crystal, symmetry, system, method, remark, result, experimental value
Y3Os4Fe4C6, "Fmmm, No. 69", -, PBE, -, length of lattice vector a 5.287 Å; b lattice parameter 9.590 Å; unit-cell edge length c 16.31 Å, -
SnSi5C6, "P3m1, No. 156", under 6 GPa, GFN1-xTB (tight binding), -, calculated min. direct gap 2.654 eV, -
Si2CN4, "Aea2, No. 41", -, PBE, -, cell volume per atom 13.5 A^3/atom, -
Sn2W2S4Te3Se, -, isolated sheet, PBEsol, -, "mean nearest-neighbour distance 2.523 Å; z_max − z_min of the atomic positions 3.507 Å; length of lattice vector a 6.712 Å; b lattice parameter 13.44 Å; ⟨dNN⟩ (Sn site, 6-fold coordination) 2.865 Å", -
KAu3S2, "C2/m, No. 12", -1.5% (001) biaxial strain, PBE, -, length of lattice vector a 18.98 Å; b lattice parameter 4.385 Å; unit-cell edge length c 8.782 Å; ρ 6.969 g/cm^3; mean nearest-neighbour distance 2.483 Å; shortest bond length from K to its first coordination sphere 3.246 Å, -
TlCl, "Cmcm, No. 63", +1% biaxial (100) strain at constant perpendicular cell length, HSE06@PBE, -, calculated energy gap 2.97 eV, "unstrained TlCl (Pm-3m): band gap 3.2 eV (single crystal, luminescence excitation spectra)"
Pt4Si3Ge, Pm, -, revTPSS, -, calculated energy gap 0.00 eV, -
tetragonal PbTiO3, "P4mm, No. 99", -, GW (G0W0@LDA), -, calculated energy gap 3.24 eV, -
Al2PAs, "R3m, No. 160", +2% (0001) biaxial strain, r2SCAN+D3(BJ), -, energy relative to the unstrained structure 9.725 meV/atom; avg. in-plane stress (+ = tension) 3.581 GPa, -
ZrSi3O8, "P3m1, No. 156", -, PBEsol, -, formation enthalpy -2.91 eV per atom, -
GaAl2N3, Cm, +3% uniaxial strain along [100], PBE, -, length of lattice vector a 11.92 Å; b lattice parameter 3.141 Å; unit-cell edge length c 7.420 Å; ρ 4.102 g/cm^3; mean nearest-neighbour distance 1.919 Å; shortest bond length from Al to its first coordination sphere 1.902 Å, -
CoV2RuO6, R3, -, LDA, -, average DOS within approximately ±0.2 eV of the Fermi level 0.608 states/eV per atom; spin polarization near the Fermi level 82.16 %; largest on-site spin moment 1.235 Bohr magnetons, -
TiGeSi, "F222, No. 22", -, PBE, -, length of lattice vector a 4.935 Å; b lattice parameter 8.471 Å; unit-cell edge length c 8.700 Å; ρ 5.428 g/cm^3; mean nearest-neighbour distance 2.596 Å; shortest bond length from Si to its first coordination sphere 2.594 Å, -
In3GaSe3S, -, sheet, PBE, -, E_vac − E_VBM 5.98 eV, -
Cd3PBi, "Cmme, No. 67", under 2 GPa, PBE+D3(BJ), doubtful, average DOS within approximately ±0.2 eV of the Fermi level 0.314 states/eV per atom, -
WRu3, "Pm-3m, No. 221", keeping the NbRu3 lattice, PBE, -, bulk modulus B 281 GPa, -
ZrNi4Zn, F-43m, -1.6% uniaxial strain along [001], SevenNet-0 (machine-learned potential), -, energy relative to the unstrained structure 1.136 meV/atom; longitudinal stress in uniaxial tension (+) or compression (−) -1.736 GPa, -
MnS2, "Pa-3, No. 205", keeping the MnSe2 lattice, HSE06, -, largest on-site spin moment 3.941 Bohr magnetons, "unstrained MnS2 (Pa-3): ordered moment 5 μB (for Mn, 4.2 K)"
zinc-blende ZnS, F-43m, -, PBE, -, formation enthalpy -0.82 eV per atom, "formation enthalpy -206 kJ/mol, or -1.068 eV/atom (zincblende, 298.15 K)"
H3AlO3, "P2_12_12_1, No. 19", -2% (001) biaxial strain, PBE0@PBE, -, calculated min. direct gap 8.624 eV, -
InGaPSb, "P3m1, No. 156", under +1.5% shear between [1-100] and [11-20], PBE+SOC, -, average DOS within approximately ±0.2 eV of the Fermi level 0.136 states/eV per atom, -
YGa3, "Pm-3m, No. 221", -, PBEsol, -, average DOS within approximately ±0.2 eV of the Fermi level 0.403 states/eV per atom, -
PbSi7C8, "R3m, No. 160", -, PET-OMAD-S (machine-learned potential), without LO-TO splitting, highest optical phonon frequency at Γ 892 1/cm, -
TaNbN, "P4/nmm, No. 129", -2% (110) biaxial strain, PBEsol, -, length of lattice vector a 3.113 Å; unit-cell edge length c 7.753 Å; ρ 12.73 g/cm^3; mean nearest-neighbour distance 2.170 Å; shortest bond length from Nb to its first coordination sphere 2.171 Å; longest Nb bond length in the first coordination shell 2.171 Å, -
TiTa8AlC6, "P-6m2, No. 187", -, MACE-MPA-0 (machine-learned potential), -, formation enthalpy -0.58 eV per atom, -
MgZn4SeTe4, Imm2, +2.4% uniaxial strain along [001], PET-MAD-S 1.6+D3(BJ) (machine-learned potential), -, energy relative to the unstrained structure 2.093 meV/atom; longitudinal stress in uniaxial tension (+) or compression (−) 1.021 GPa, -
Te2V2O9, "Fdd2, No. 43", -, HSE06, -, calculated energy gap 3.36 eV, "band gap 2.0 eV (single crystal, absorption edge)"
Al2GaP2As, "P3m1, No. 156", +2% uniaxial strain parallel to [11-20], PBE, -, energy relative to the unstrained structure 3.090 meV/atom; longitudinal stress in uniaxial tension (+) or compression (−) 2.299 GPa, -
WSTe, "R3m, No. 160", under 1 GPa, PBE+D3(BJ), -, electron effective mass 0.42 mₑ, -
ZrTiS4, "Pmmn, No. 59", -, SevenNet-0 (machine-learned potential), doubtful: it relaxed to a cell whose proportions differ from the given one's by over 8%, cell volume per atom 25.5 A^3/atom, -
In3AlB2N6, "Cm, No. 8", under 10 GPa, r2SCAN, -, hole effective mass mh* harmonically averaged over directions 0.520 mₑ, -
MgCd2ZnS4, "Pm, No. 6", -, LDA, -, electron effective mass 0.16 mₑ, -